First-principles data

crystal & symmetry & case & method & remark & result & observed \\
\hline
intermetallic Sr$_2$Au$_2$InAg & P1 & - & hybrid DFT (HSE06) & - & density of states within about 0.4 eV of the Fermi level 0.448 states/eV per atom; energy of mixing from SrAuAg and SrAuIn in the C2/m structure 15.26 meV/atom & - \\
HfRuTiSi$_2$ (hafnium ruthenium titanium silicide) & I$\bar{4}$m2 & - & hybrid DFT (HSE06) & without LO-TO splitting & top optical phonon 540 cm-1 & - \\
Ag$_2$PtF$_6$ (silver platinum fluoride) & R$\bar{3}$ & +0.75% shear deformation between [1$\bar{1}$00] and [0001] & hybrid DFT (HSE06) & doubtful: it relaxed to a cell whose proportions differ from the given one's by over 8% & calculated smallest direct gap 4.518 eV; energy relative to the unstrained cell -0.011 meV/atom; shear stress 0.024 GPa & - \\
BaSbO3 & R3 & on the lattice of BaBiO3 & MACE-MPA-0 (machine-learned potential) & without LO-TO splitting & top optical phonon 632 cm-1 & unstrained BaSbO3 (breathing-distorted cubic perovskite, Fm-3m): highest zone-centre phonon 672 cm⁻¹ (powder, Raman scattering) \\
In2Ge2O7 & Fd-3m & - & PBE0 & - & calculated smallest direct gap 3.895 eV & In2Ge2O7 (C2/m): band gap 4.43 eV \\
TiAl3-type Pd$_3$In & I4/mmm & 5 GPa & vdW-DF2 & - & density of states within about 0.2 eV of the Fermi level 0.406 states/eV per atom; mean Fermi velocity 6.483 10⁵ m/s & - \\
ordered ZnS$_{0.25}$Se$_{0.25}$Te$_{0.5}$ & Cm & -1.5% uniaxial strain along [010] & DFT (LDA) & - & volume 23.5 Å³/atom & - \\
LaYCu$_2$S$_4$ (lanthanum yttrium copper sulfide) & P$\bar{3}$m1 & under biaxial strain of +1.5% in the (11$\bar{2}$0) plane & DFT (r2SCAN) & - & volume 27.9 Å³/atom & - \\
KVBr$_6$ (potassium vanadium bromide) & C2/m & - & vdW-DF-cx & doubtful: the gap is so narrow that the bands may be inverted & mean electron mass 2.02 m_e & - \\
SrCa$_3$Ge$_4$ (strontium calcium germanide) & Cm & +2% [100] uniaxial strain, lateral dimensions fixed & DFT (r2SCAN) & - & lowest optical phonon at the zone centre (negative if imaginary) 79.38 cm⁻¹ & - \\
Al$_2$PAs & Pmc2$_1$ & +1.5% [100] uniaxial strain, lateral dimensions fixed & DSH & - & calculated smallest direct gap 2.477 eV & - \\
CsKGa$_2$S$_4$ (cesium potassium gallium sulfide) & I422 & - & PET-OMAD-S (machine-learned potential) & - & energy of formation -1.01 eV/atom & - \\
CoAl4 & R-3m & - & DFT (r2SCAN) & - & volume 14.4 Å³/atom & - \\
CaZnGe (calcium zinc germanide) & P4/nmm & - & DFT-PBEsol & - & bulk modulus 58 GPa & - \\
Sc$_6$Sn$_2$O (scandium tin oxide) & P$\bar{3}$m1 & - & hybrid DFT (HSE06) & - & density of states within about 0.2 eV of the Fermi level 0.800 states/eV per atom & - \\
ScPOTeSe$_2$ & P1 & - & DD-RSH-CAM & - & calculated band gap 1.96 eV & - \\
Cd6ZnS7 & R3m & - & hybrid DFT (HSE06) & - & calculated band gap 2.24 eV & - \\
Al$_3$PSb$_2$ & I$\bar{4}$m2 & under biaxial strain of -1.5% in the (001) plane & hybrid DFT (HSE06) & - & calculated smallest direct gap 1.445 eV & - \\
Nb$_4$AuGaC$_2$ (niobium gold gallium carbide) & P$\bar{6}$m2 & - & PET-MAD-S 1.6 (machine-learned potential) & - & shear modulus (Hill average) 76.33 GPa; Young's modulus (Hill average) 200.5 GPa; elastic constant C11 263.2 GPa; elastic constant C12 104.5 GPa; elastic constant C13 150.4 GPa; elastic constant C33 291.1 GPa & - \\
RbAuSe (rubidium gold selenide) & Cmcm & - & DFT (LDA) & - & volume 29.6 Å³/atom & volume 31.76 Å³/atom (diffraction) \\
TaV$_3$Zn$_2$C$_2$ (tantalum vanadium zinc carbide) & P3m1 & - & r2SCAN+SOC & - & energy of formation -0.44 eV/atom & - \\
B20-type MnGe & - & 10 GPa & DFT-PBEsol & without LO-TO splitting & top optical phonon 357 cm-1 & - \\
intermetallic CuAg$_2$In & I4/mmm & - & PET-MAD-S 1.6 (machine-learned potential) & - & lowest optical phonon at the zone centre (negative if imaginary) 81.05 cm⁻¹ & - \\
intermetallic ZrCuGaAl & Pmmm & - & PET-MAD-S 1.6 (machine-learned potential) & - & energy of formation -0.47 eV/atom & - \\